Simulation summary

TiSi₂ [P2₁/m, no. 11] by DFT (PBEsol) => bulk modulus B 141 GPa [measured: TiSi2 (Fddd): bulk modulus = 148.9 GPa (single crystal, Hill average of Nakamura's measured elastic constants)]
YFe₄P₁₂ [Im-3, no. 204] by MACE-MPA-0 (machine-learned potential) => bulk modulus B 178 GPa [measured: bulk modulus = 144 GPa (filled skutterudite)]
LuCoH₃ [Cmcm, no. 63] by DFT (PBEsol) => bulk modulus B 126 GPa
Cs₄Rb₄TeSe₃ [I4mm, no. 107] by DFT (r2SCAN) => bulk modulus B 14 GPa
Y₂TaNbN₄O₂ [C2, no. 5] by MACE-MPA-0+D3(BJ) (machine-learned potential) => bulk modulus B 192 GPa
RhPt₂Ni₂Al₅ [P4/mmm, no. 123] by DFT (PBEsol) => bulk modulus B 191 GPa
Hf₂Pt₂AlBi [I-42d, no. 122] by PET-MAD-S 1.6 (machine-learned potential) => bulk modulus B 130 GPa
LaSeO₃F [P-1, no. 2] by SevenNet-0 (machine-learned potential) => bulk modulus B 41 GPa